{"compound": "monoclinic ordered Sn₀.₅Ge₀.₅S₀.₅Se₀.₅", "space_group": "Pm, #6", "system": "+1.5% biaxial strain parallel to (001)", "method": "r2SCAN+rVV10", "remark": "doubtful: the k-points may have missed a band edge, or a crossing of bands", "electron effective mass m* [m_e]": 0.36}
{"compound": "hexagonal ReMoO₆", "space_group": "P6/mmm, #191", "system": "+1% biaxial strain parallel to (101̄0)", "method": "PET-MAD-S 1.6 (machine-learned potential)", "mean atomic volume [Å^3/atom]": 14.9}
{"compound": "hexagonal tungsten carbide", "system": "-1.5% biaxial strain parallel to (0001)", "method": "DFT (r2SCAN)", "electronic DOS in a window of about ±0.2 eV centered on the Fermi energy [states/eV per atom]": 0.123, "strain-induced change in total energy [meV/atom]": 14.17, "average in-plane stress (tensile positive) [GPa]": -14.76}
{"compound": "K2Te", "space_group": "Fm-3m", "method": "DFT-PBE", "remark": "doubtful", "directional harmonic mean hole mass ⟨1/mh*⟩⁻¹ [m_e]": 2.514}
{"compound": "trigonal CoPdNi", "space_group": "P3̄m1, #164", "method": "DFT-PBE", "magnetic moment per atom [μB per atom]": 0.90}
{"compound": "tetragonal ordered Mg₂Sn₀.₅Ge₀.₅", "space_group": "P4/mmm, #123", "method": "revPBE", "G_VRH [GPa]": 30.41, "Young's modulus (Voigt–Reuss–Hill average) [GPa]": 73.85, "C11 [GPa]": 80.33, "C12 [GPa]": 23.68, "C13 [GPa]": 24.32, "C33 [GPa]": 82.24}
{"compound": "cubic tungsten(VI) oxide", "method": "LAK", "remark": "doubtful: it includes the strain energy of another functional's geometry", "total-energy difference E − E_Im3̄ [meV/atom]": 0.28}
{"compound": "wurtzite indium phosphide", "space_group": "P6₃mc, #186", "system": "+3.6% [0001] uniaxial strain", "experimental value": "InP (P63mc): a = 4.142, c = 6.801 Å (nanostructure, X-ray diffraction); unstrained InP (F-43m): density = 4.79 g/cm³ (theoretical density)", "method": "DFT-PBEsol", "a [Å]": 4.119, "unit cell dimension c [Å]": 7.057, "mass per unit volume [g cm⁻³]": 4.671, "average nearest-neighbor distance [Å]": 2.553, "shortest bond length from P to its first coordination sphere [Å]": 2.553, "largest P–ligand distance in the first coordination shell [Å]": 2.599}
{"compound": "tetragonal potassium tetrafluorogallate (KGaF₄)", "space_group": "I4̄m2, #119", "method": "DFT (LDA)", "remark": "without LO-TO splitting", "highest Γ-point phonon frequency [1/cm]": 624}
{"compound": "tetragonal GeInSbSe₄", "space_group": "I4̄m2, #119", "method": "PET-OMat-S (machine-learned potential)", "min. optical phonon freq. at Γ (imag. as negative) [1/cm]": -105.9}
{"compound": "trigonal TiSiC₂", "space_group": "P3m1, #156", "system": "+0.75% biaxial strain parallel to (0001)", "method": "PBE+D2", "directional harmonic mean hole mass ⟨1/mh*⟩⁻¹ [m_e]": 0.391, "strain-induced change in total energy [meV/atom]": 1.313, "average in-plane stress (tensile positive) [GPa]": 2.604}
{"compound": "WMoSi4", "space_group": "P2", "system": "+4.5% uniaxial strain along [100]", "method": "HSEsol", "remark": "doubtful: the step to a band edge, which was taken from another method's bands, may not hold here", "theoretical VBM–CBM gap [eV]": 0.32}
{"compound": "monoclinic Ru₂CoNiSi₈", "space_group": "P2/m, #10", "method": "SCAN", "electronic DOS in a window of about ±0.4 eV centered on the Fermi energy [states/eV per atom]": 0.347}
{"compound": "hexagonal TaVN₂", "space_group": "P6̄, #174", "system": "at 6 GPa", "method": "DFT-PBE", "electronic DOS in a window of about ±0.4 eV centered on the Fermi energy [states/eV per atom]": 0.236}
{"compound": "cubic AuMn", "space_group": "Pm3̄m, #221", "method": "WC", "remark": "not the ground state; without LO-TO splitting", "highest Γ-point phonon frequency [1/cm]": 173}
{"compound": "cubic ordered Mg₀.₇₅Cd₀.₂₅O", "space_group": "Pm3̄m, #221", "system": "-1% biaxial strain parallel to (111)", "method": "MACE-MPA-0+D3(BJ) (machine-learned potential)", "strain-induced change in total energy [meV/atom]": 2.103, "average in-plane stress (tensile positive) [GPa]": -3.226}
{"compound": "orthorhombic ordered Al₀.₅Ga₀.₅As₀.₅P₀.₅", "space_group": "Pmm2, #25", "system": "+1.2% biaxial strain parallel to (010)", "method": "r2SCAN+rVV10", "directional harmonic mean hole mass ⟨1/mh*⟩⁻¹ [m_e]": 0.245, "strain-induced change in total energy [meV/atom]": 3.420, "average in-plane stress (tensile positive) [GPa]": 2.107}
{"compound": "BiFeO3", "space_group": "P4mm", "system": "+4.5% biaxial strain in the (001) plane, other dimensions held", "experimental value": "BiFeO3 (perovskite): saturation moment per atom = 0.01 μB (in a saturating field, 5 K, weak ferromagnetism of canted antiferromagnet, epitaxial film, SQUID magnetometry)", "method": "rev-vdW-DF2", "magnetic moment per atom [μB per atom]": 0.00}
{"compound": "monoclinic ordered Si₀.₅Ge₀.₁₂₅Sn₀.₃₇₅", "space_group": "Cm, #8", "method": "SevenNet-0 (machine-learned potential)", "remark": "doubtful: it relaxed to a cell whose proportions differ from the given one's by over 8%; without LO-TO splitting", "highest Γ-point phonon frequency [1/cm]": 435}
{"compound": "Ba4SrZr5O15", "space_group": "Cmmm", "system": "+2.25% biaxial strain in the (001) plane", "method": "DFT-PBE", "largest Zr–ligand distance in the first coordination shell [Å]": 2.169, "out-of-plane strain normal to (001) [%]": -1.102}
{"compound": "orthorhombic Si₅C₇", "space_group": "Amm2, #38", "system": "at 0.5 GPa", "method": "r2SCAN+rVV10", "mean atomic volume [Å^3/atom]": 13.1}
{"compound": "rhombohedral ordered InP₀.₂As₀.₄Sb₀.₄", "space_group": "R3m, #160", "system": "at 0.5 GPa", "method": "DFT-PBE", "volume strain εV [%]": -1.087}
{"compound": "cubic strontium stannate", "experimental value": "SrSnO3 (Pnma): volume = 13.07 Å³/atom (diffraction)", "method": "PET-OMat-S (machine-learned potential)", "mean atomic volume [Å^3/atom]": 13.9}
{"compound": "K4ZnP2", "space_group": "R-3m", "system": "+1% biaxial strain in the (0001) plane, other dimensions held", "method": "revPBE", "strain-induced change in total energy [meV/atom]": 1.134, "average in-plane stress (tensile positive) [GPa]": 0.489}